Simulation summary

Hf2NZr (Immm) by r²SCAN (remark: without LO-TO splitting) → highest optical phonon frequency at Γ 553 cm-1
platinum(II) sulfide (P4_2/m) by PET-MAD-S 1.6 (machine-learned potential) (remark: without LO-TO splitting) → highest optical phonon frequency at Γ 439 cm-1
Li2MgSe4Zr (P2/m) by PET-OMAD-S+D3(BJ) (machine-learned potential) (remark: without LO-TO splitting) → highest optical phonon frequency at Γ 323 cm-1
NbSi2Ta2 (P4/mbm) by r²SCAN (remark: without LO-TO splitting) → highest optical phonon frequency at Γ 477 cm-1
InAl2NAs2 (Imm2), -1.5% biaxial strain in the (100) plane by HSE (remark: without LO-TO splitting) → highest optical phonon frequency at Γ 749 cm-1
3R-tungsten disulfide (R3m), -2.4% axial strain in the [1-100] direction by rVV10 (remark: without LO-TO splitting) → highest optical phonon frequency at Γ 417 cm-1 [experiment: WS2 (P63/mmc): highest zone-centre phonon = 438 cm⁻¹ (at 300 K, by infrared reflectance, on a pressed pellet)]
GaHf3Ir6Zn2 (Immm) by MACE-MPA-0 (machine-learned potential) (remark: without LO-TO splitting) → highest optical phonon frequency at Γ 183 cm-1
CdMgO7Zn5 (R3m) by MACE-MPA-0 (machine-learned potential) (remark: without LO-TO splitting) → highest optical phonon frequency at Γ 578 cm-1
Ba5OSb2Te (P4/mmm), constrained to the Ba5Sb2OSe lattice by MACE-MPA-0 (machine-learned potential) (remark: without LO-TO splitting) → highest optical phonon frequency at Γ 195 cm-1
cubic double perovskite barium zinc tungstate, (110) biaxial strain, ε = +2.4% by GGA-PBEsol (remark: without LO-TO splitting) → highest optical phonon frequency at Γ 784 cm-1 [experiment: unstrained Ba2ZnWO6 (Fm-3m): highest zone-centre phonon = 822 cm⁻¹ (powder, Raman)]
CuRuTi2 (Fm-3m) by PET-OMAD-S (machine-learned potential) (remark: without LO-TO splitting) → highest optical phonon frequency at Γ 235 cm-1
wurtzite beryllium oxide, (10-10) biaxial strain, ε = -1% by r²SCAN (remark: without LO-TO splitting) → highest optical phonon frequency at Γ 900 cm-1 [experiment: unstrained BeO (bromellite, P63mc): highest zone-centre phonon = 1097 cm⁻¹ (Raman)]
As3Ga6P2Sb (P3m1) by GGA-PBEsol (remark: without LO-TO splitting) → highest optical phonon frequency at Γ 355 cm-1
Cl5Fr2OW (I4mm), pressurized to 8 GPa by r²SCAN (remark: without LO-TO splitting) → highest optical phonon frequency at Γ 957 cm-1
BiSSbSeTe (Cm), (100) biaxial strain, ε = +2% by rVV10 (remark: without LO-TO splitting) → highest optical phonon frequency at Γ 205 cm-1
CuGe2HfPd (I-4m2) by r²SCAN (remark: without LO-TO splitting) → highest optical phonon frequency at Γ 319 cm-1
Cu4O4SSc4Se3 (P4mm) by GGA-PBEsol (remark: without LO-TO splitting) → highest optical phonon frequency at Γ 636 cm-1
NiTi2W (Fm-3m) by HSE (remark: without LO-TO splitting) → highest optical phonon frequency at Γ 281 cm-1
AgGaHg2S4 (I-42m), (001) biaxial strain, ε = -1% by r²SCAN (remark: without LO-TO splitting) → highest optical phonon frequency at Γ 332 cm-1
AgAuTa10 (C2/m) by EAM (force field) (remark: doubtful: it relaxed to a cell whose proportions differ from the given one's by over 8%; without LO-TO splitting) → highest optical phonon frequency at Γ 180 cm-1
CoPtSi (F-43m) by DFT-LDA (remark: without LO-TO splitting) → highest optical phonon frequency at Γ 398 cm-1
Co2Ir3Ti3 (P-62m), -3.6% axial strain in the [0001] direction by GGA-PBEsol (remark: without LO-TO splitting) → highest optical phonon frequency at Γ 278 cm-1
AlBaCu2 (P6_3/mmc) by GGA-PBEsol (remark: without LO-TO splitting) → highest optical phonon frequency at Γ 322 cm-1
dimanganese phosphide (I4/mcm), under +3.6% shear between [001] and [110] by GGA-PBEsol (remark: without LO-TO splitting) → highest optical phonon frequency at Γ 517 cm-1
Mn2SnS4 (Cmmm), +2.25% shear strain between [010] and [100] by r²SCAN (remark: without LO-TO splitting) → highest optical phonon frequency at Γ 307 cm-1
SO2 (Aea2) by PBEsol+D3(BJ) (remark: without LO-TO splitting) → highest optical phonon frequency at Γ 1278 cm-1 [experiment: highest zone-centre phonon = 1322 cm⁻¹ (infrared absorption)]
MgCdPt2In2 (P-4m2), -2% biaxial strain in the (001) plane by PET-OMAD-S (machine-learned potential) (remark: without LO-TO splitting) → highest optical phonon frequency at Γ 242 cm-1
MoNbPd (P4/nmm), +2% biaxial strain in (001), no Poisson relaxation by GGA-PBEsol (remark: without LO-TO splitting) → highest optical phonon frequency at Γ 248 cm-1
Nb5Fe (P4/mmm) by MACE-MPA-0 (machine-learned potential) (remark: without LO-TO splitting) → highest optical phonon frequency at Γ 235 cm-1
Ca2CuNSr (P4/mmm) by PET-OMAD-S (machine-learned potential) (remark: without LO-TO splitting) → highest optical phonon frequency at Γ 310 cm-1
Al3Ni5 (Cmmm), (010) biaxial strain, ε = +3% by GGA-PBEsol (remark: without LO-TO splitting) → highest optical phonon frequency at Γ 375 cm-1
At2BaH2O2Zn (Cm) by PET-MAD-S 1.6+D3(BJ) (machine-learned potential) (remark: without LO-TO splitting) → highest optical phonon frequency at Γ 3680 cm-1